Computed values

When Ba0.25Sr0.75TiO3 (alloy, Pm-3m) is measured, the band gap is 3.4 eV (film, UV-vis spectrophotometry). With HSE06 hybrid DFT, we obtain for BaSr$_3$Ti$_4$O$_{12}$ [I4mm] a calculated E$_g$ (with SOC) of 3.38 eV, a mass density of 5.38 g/cc and an E$_{compound}$ − E$_{competing}$ phases of 5 meV/atom. Calculations on BaSr$_3$Zr$_4$O$_{12}$ [I4mm] with HSE06 hybrid DFT yield a calculated E$_g$ (with SOC) of 4.80 eV. With HSE06 hybrid DFT, we obtain for Hf$_7$SnO$_{16}$ [P1] a calculated E$_g$ (with SOC) of 5.15 eV. Calculations on KAg$_3$Ga$_{20}$S$_{32}$ [I$\bar{4}$2m] with HSE06 hybrid DFT yield a calculated E$_g$ (with SOC) of 2.38 eV, a mass density of 3.61 g/cc and an E$_{compound}$ − E$_{competing}$ phases of 30 meV/atom. With r²SCANh, we obtain for NaCu7Ga8O16 [C2/m] a calculated E$_g$ (with SOC) of 2.22 eV, a mass density of 6.07 g/cc and an E$_{compound}$ − E$_{competing}$ phases of 31 meV/atom. With r²SCANh, we obtain for BaMg$_{26}$Se$_{27}$ [Fm$\bar{3}$m] a calculated E$_g$ (with SOC) of 2.98 eV, a mass density of 4.25 g/cc and an E$_{compound}$ − E$_{competing}$ phases of 40 meV/atom. With HSE06 hybrid DFT, we obtain for Sr$_7$SnTa$_{32}$O$_{88}$ [P312] a calculated E$_g$ (with SOC) of 3.46 eV. Calculations on HgCd$_7$Al$_8$Sb$_8$Te$_8$ [P1] with HSEsol yield a calculated E$_g$ (with SOC) of 1.45 eV, a mass density of 5.35 g/cc and an E$_{compound}$ − E$_{competing}$ phases of 14 meV/atom. Calculations on HgZn15Ga8O16N8 [P1] with B3LYP yield a calculated E$_g$ (with SOC) of 2.61 eV, a mass density of 5.92 g/cc and an E$_{compound}$ − E$_{competing}$ phases of 73 meV/atom. Calculations on Gd7LuGa8O24 [Cm] with HSE06 hybrid DFT yield a calculated E$_g$ (with SOC) of 5.69 eV. With HSEsol, we obtain for CaMg$_{15}$Cd$_8$Te$_8$Se$_{16}$ [P1] a calculated E$_g$ (with SOC) of 2.56 eV, a mass density of 4.30 g/cc and an E$_{compound}$ − E$_{competing}$ phases of 75 meV/atom. With HSE06+D3, we obtain for In8As7P [F-43m] a calculated E$_g$ (with SOC) of 0.59 eV, a mass density of 5.67 g/cc and an E$_{compound}$ − E$_{competing}$ phases of 3 meV/atom. Calculations on Mg$_{15}$Sn$_{16}$GeP$_{32}$ [I$\bar{4}$] with r²SCANh yield a calculated E$_g$ (with SOC) of 0.81 eV, a mass density of 3.46 g/cc and an E$_{compound}$ − E$_{competing}$ phases of 28 meV/atom. With r²SCANh, we obtain for Ag$_{16}$Cu$_8$P$_7$NS$_{32}$ [I$\bar{4}$] a calculated E$_g$ (with SOC) of 1.48 eV, a mass density of 4.60 g/cc and an E$_{compound}$ − E$_{competing}$ phases of 64 meV/atom. With HSE06 hybrid DFT, we obtain for Zr7TiV16O56 [R-3] a calculated E$_g$ (with SOC) of 3.93 eV. Calculations on Al$_8$SbAs$_7$ [F$\bar{4}$3m] with HSE06 hybrid DFT yield a calculated E$_g$ (with SOC) of 1.51 eV. Calculations on Sn$_{15}$GeH$_{64}$ [P1] with HSE06 hybrid DFT yield a calculated E$_g$ (with SOC) of 6.06 eV. With HSE06 hybrid DFT, we obtain for CrZr$_{24}$W$_7$N$_{48}$ [Cm] a calculated E$_g$ (with SOC) of 2.49 eV. Calculations on Pb15Tm8CdSb8O48 [P1] with r²SCANh (remark: 4f levels left out) yield a calculated E$_g$ (with SOC) of 3.76 eV. Calculations on Cs8Sm7Ge8SbSe32 [P1] with HSEsol (remark: 4f levels left out) yield a calculated E$_g$ (with SOC) of 2.33 eV. With r²SCANh, we obtain for MgHg7Zn8S16 [P1] a calculated E$_g$ (with SOC) of 1.64 eV, a mass density of 5.73 g/cc and an E$_{compound}$ − E$_{competing}$ phases of 47 meV/atom. Calculations on LiCu15Al16Se24S8 [P1] with B3LYP yield a calculated E$_g$ (with SOC) of 2.69 eV, a mass density of 4.17 g/cc and an E$_{compound}$ − E$_{competing}$ phases of 7 meV/atom. Calculations on Mg$_{16}$TiSn$_{15}$As$_{16}$P$_{16}$ [C2] with HSEsol yield a calculated E$_g$ (with SOC) of 1.70 eV, a mass density of 3.97 g/cc and an E$_{compound}$ − E$_{competing}$ phases of 40 meV/atom. Calculations on Ag$_8$Mg$_{16}$Al$_7$SbTe$_{32}$ [I$\bar{4}$2m] with HSEsol yield a calculated E$_g$ (with SOC) of 1.67 eV, a mass density of 4.60 g/cc and an E$_{compound}$ − E$_{competing}$ phases of 21 meV/atom. Calculations on Mg$_{18}$Zn$_{18}$TeSe$_{17}$S$_{18}$ [P3m1] with r²SCANh yield a calculated E$_g$ (with SOC) of 2.90 eV, a mass density of 3.69 g/cc and an E$_{compound}$ − E$_{competing}$ phases of 26 meV/atom. With HSE06 hybrid DFT, we obtain for Al$_8$TiGe$_7$O$_{28}$ [P1] a calculated E$_g$ (with SOC) of 5.70 eV, a mass density of 3.96 g/cc and an E$_{compound}$ − E$_{competing}$ phases of 20 meV/atom. With HSE06 hybrid DFT, we obtain for Ag$_{16}$Mg$_8$ScGa$_7$F$_{56}$ [C2/m] a calculated E$_g$ (with SOC) of 3.77 eV. With r²SCANh, we obtain for Mg$_{26}$HgSe$_{27}$ [Fm$\bar{3}$m] a calculated E$_g$ (with SOC) of 2.27 eV, a mass density of 4.44 g/cc and an E$_{compound}$ − E$_{competing}$ phases of 25 meV/atom. Calculations on Ta$_3$Nb$_8$SbO$_{28}$F$_4$ [Cmmm] with HSE06 hybrid DFT yield a calculated E$_g$ (with SOC) of 3.37 eV, a mass density of 6.11 g/cc and an E$_{compound}$ − E$_{competing}$ phases of 19 meV/atom. Calculations on SrZn$_{15}$O$_{16}$ [Cm] with B3LYP yield a calculated E$_g$ (with SOC) of 2.90 eV, a mass density of 5.41 g/cc and an E$_{compound}$ − E$_{competing}$ phases of 22 meV/atom. With r²SCANh, we obtain for Cu15AuSi8Se16S8 [P1] a calculated E$_g$ (with SOC) of 1.74 eV, a mass density of 5.08 g/cc and an E$_{compound}$ − E$_{competing}$ phases of 42 meV/atom. With HSE06 hybrid DFT, we obtain for Ba24Cr7TeO48 [Cm] a calculated E$_g$ (with SOC) of 1.88 eV.